AlGaSSe (P3m1), +1.2% biaxial strain in the (0001) plane by MACE-MPA-0+D3(BJ) (machine-learned potential) => volume 23 Å³/atom
tungsten tetraboride (Immm), -1.5% biaxial strain in the (001) plane by DFT-PBE => density of states within about 0.2 eV of the Fermi level 0.089 states/eV per atom
magnesium zinc sulfide (MgZnS₂) (P4/mmm) by hybrid DFT (HSE06) => calculated band gap 0.8 eV
copper vanadium sulfide (CuV₂S₄) (Fd3̄m), at 1.5 GPa by HSEsol => calculated band gap 0.0 eV [experimental value: CuV2S4 (spinel, Fd-3m) at ambient pressure: band gap = 0 eV (a metal, no gap)]
C₂GeSi₂Sn (P3m1) by PET-OMat-S (machine-learned potential) => volume 16 Å³/atom
TiNbMo4 (P2/m) by DFT (r2SCAN) => lattice constant a 2.801 Å, lattice constant b 4.454 Å, lattice constant c 7.708 Å, density 9.059 g/cm³, mean distance to the nearest neighbour 2.707 Å, β of the conventional cell 90.03 °
IrCu intermetallic (Cmmm) by DFT-PBE => density 15.51 g/cm³, mean distance to the nearest neighbour 2.594 Å, lattice constant a 2.694 Å, lattice constant b 4.586 Å, lattice constant c 4.434 Å, mean distance from the Ir site to its 14 nearest neighbours 2.797 Å
Hf (Fm-3m) by DFT (LDA) => density of states within about 0.2 eV of the Fermi level 1.380 states/eV per atom, mean Fermi velocity 5.093 10⁵ m/s
Ba2ZrSnO6 (P4/mmm) by DFT (LDA) (remark: doubtful: it includes the strain energy of another functional's geometry) => formation energy -3.2 eV/atom
NiSi2 (Fm-3m), +1.5% biaxial strain in the (001) plane, other dimensions held by DFT-PBE (remark: without LO-TO splitting) => highest zone-center phonon 303 cm-1
rock-salt lead(II) telluride (Fm3̄m), at 1.5 GPa by DFT-PBEsol (remark: without LO-TO splitting) => highest zone-center phonon 57 cm-1 [experimental value: PbTe (Fm-3m) at ambient pressure: highest zone-centre phonon = 31.7 cm⁻¹ (a transverse optical mode, at 300 K)]
Si2As2O (Cmc21) by DFT (r2SCAN) => calculated band gap 1.5 eV
GeO₄Ti (P2₁) by PET-OMat-S+D3(BJ) (machine-learned potential) => volume 17 Å³/atom
WZrS2Te2 (Pm), +2.4% uniaxial strain along [010] by PBE+D3(BJ) => volume 24 Å³/atom
scandium aluminum nitride (ScAlN₂) (P3m1) by DFT-PBE => hole mass (harmonic mean over directions) 2.850 m_e
barium magnesium iron hydride (BaMgFeH₆) (F4̄3m) by DFT-PBEsol => lowest optical phonon at the zone centre (negative if imaginary) 52.50 cm⁻¹, mean electronic relative permittivity 6.015
B₂NP (P6̄m2) by PBE+D3(BJ) (remark: without LO-TO splitting) => highest zone-center phonon 1346 cm-1
cadmium(II) oxide (P3₂21), on the lattice of HgO by r2SCAN+D3(BJ) => mean distance to the nearest neighbour 2.307 Å, mean distance from the Cd site to its 2 nearest neighbours 2.307 Å
titanium orthosilicate (C2), -1% biaxial strain in the (001) plane by HSE06+D3(BJ)-ATM => calculated smallest direct gap 5.799 eV
Cu₁₅Al₄ intermetallic (P4/mmm), +1.5% biaxial strain in the (001) plane by DFT (r2SCAN) => volume 12 Å³/atom
lithium copper oxide (LiCuO₂) (C2/m), at 10 GPa by DFT-PBEsol (remark: doubtful) => calculated band gap 0.2 eV
barium magnesium niobate (P3̄m1), at 2.5 GPa by DFT-PBEsol => volume 13 Å³/atom [experimental value: Ba3MgNb2O9 (P-3m1) at ambient pressure: volume = 13.65 Å³/atom (diffraction)]
zinc-blende aluminium phosphide (F4̄3m) by DFT-PBE => hole mass (harmonic mean over directions) 0.350 m_e
VW intermetallic (Cmmm), -1.5% biaxial strain in the (001) plane by DFT-PBE => longest distance from W to its first shell of neighbours 2.671 Å, strain normal to the (001) plane 1.709 %
magnesium metasilicate (Cm), +1.5% biaxial strain in the (100) plane by LAK => calculated band gap 2.6 eV [experimental value: unstrained MgSiO3 (enstatite, Pbca): band gap = 8.8 eV (300 K, normal-incidence specular reflectance)]
platinum palladium nickel silicide (PtPd₂NiSi₄) (Pm), +1% biaxial strain in the (001) plane by DFT (LDA) => longest distance from Pd to its first shell of neighbours 2.849 Å, strain normal to the (001) plane -1.056 %
BiS₃Sb (C2), +1% biaxial strain in the (001) plane by DFT-PBEsol => hole mass (harmonic mean over directions) 0.655 m_e, energy relative to the unstrained cell 0.516 meV/atom, mean in-plane stress, positive in tension 0.395 GPa
potassium tantalum niobium oxide (K₂TaNbO₆) (P4/mmm) by MS2 => calculated band gap 1.8 eV [experimental value: KTa0.5Nb0.5O3 (alloy): band gap = 3.6 eV]
C₂Ge₅Sn (P3m1) by optB88-vdW => calculated band gap 0.0 eV
GeHf₂O₈Si (Cmm2), +5.4% shear strain between [001] and [100] by PET-OMat-S (machine-learned potential) => energy relative to the unstrained cell 11.01 meV/atom, shear stress 6.098 GPa
B2 AlRh (Pm3̄m) by DFT-PBE (remark: doubtful) => mean Fermi velocity 5.030 10⁵ m/s
tin titanium oxide (SnTiO₃) (Amm2), at 5 GPa by DFT (r2SCAN) => volume 12 Å³/atom